[PET-OMAD-S (machine-learned potential)] O3-type NaCoO2, external pressure of 7.5 GPa: κl,avg (300 K) = 41.78 W/(m K), basal-plane (⊥ c) lattice thermal conductivity at T = 300 K = 54.93 W/(m K), lattice contribution to the c-axis thermal conductivity at 300 K = 15.50 W/(m K), average lattice thermal conductivity of the isotopically pure crystal at 300 K = 41.81 W/(m K); vs experiment: NaCoO2 (R-3m) at ambient pressure: thermal conductivity 37 W/(m K) (in the basal plane, 300 K)